Computed values

Calculations on spinel mercury chromium selenide with AM05 yield a magnetic moment of 0.86 μ_B/atom. Experimentally, it has a saturation moment per atom of 0.806 μB (spinel).
Calculations on Ba4Ru3O10 (Cmce, No. 64) with HSEsol (remark: in its own antiferromagnetic order) yield a magnetic moment of 0.00 μ_B/atom.
Calculations on Fe3P (I-4) with vdW-DF2 yield a magnetic moment of 1.49 μ_B/atom. Experiment gives it a saturation moment per atom of 1.38 μB.
With r2SCAN+D4, we obtain for GdIr2 (Fd-3m) a magnetic moment of 2.35 μ_B/atom. In experiments on it, the saturation moment per atom is 2.3 μB (MgCu2 type, 0 K).
With revPBE+D3, we obtain for galaxite (manganese aluminate) (remark: D3 may have made this false; in its own antiferromagnetic order) a magnetic moment of 0.00 μ_B/atom.
Calculations on europium hexaboride (Pm-3m, No. 221) with vdW-DF3-opt2 yield a magnetic moment of 0.97 μ_B/atom. In experiments on EuB6 (Pm-3m), the net moment is 1 μB/atom.
Calculations on Heusler Co2TiAl with r2SCAN+rVV10 (remark: in its own antiferromagnetic order) yield a magnetic moment of 0.00 μ_B/atom. As measured, it has a saturation moment per atom of 0.177 μB (L2_1).
With revTPSS, we obtain for isoferroplatinum (FePt3) (remark: in its own antiferromagnetic order) a magnetic moment of 0.00 μ_B/atom. Experiment gives FePt3 (disordered, Fm-3m) a saturation moment per atom of 1 μB (disordered by plastic deformation, 24.9 at.% Fe).
Calculations on Nd3Te4 (I-43d) with vdW-DF3-opt2 (remark: 4f moments left out) yield a magnetic moment of 0.00 μ_B/atom.
With PBE, we obtain for alpha-manganese molybdate (remark: in its own antiferromagnetic order) a magnetic moment of 0.00 μ_B/atom.
Calculations on LiEuPSe4 (Ama2, No. 40) with HSE06+D3 (remark: in its own antiferromagnetic order) yield a magnetic moment of 0.00 μ_B/atom.
With r2SCAN+rVV10, we obtain for nickel orthotellurate (R3, No. 146) (remark: in its own antiferromagnetic order) a magnetic moment of 0.00 μ_B/atom.
With rev-vdW-DF2, we obtain for NiTa2O6 (P42/mnm) (remark: in its own antiferromagnetic order) a magnetic moment of 0.00 μ_B/atom.
With HSE06+D3, we obtain for BaGd2ZnO5 (Pnma, No. 62) (remark: in its own antiferromagnetic order) a magnetic moment of 0.00 μ_B/atom.
Calculations on orthorhombic bixbyite manganese(III) oxide with RPBE (remark: in its own antiferromagnetic order) yield a magnetic moment of 0.00 μ_B/atom.
With optB88-vdW, we obtain for YbB6 (Pm-3m) a magnetic moment of 0.00 μ_B/atom.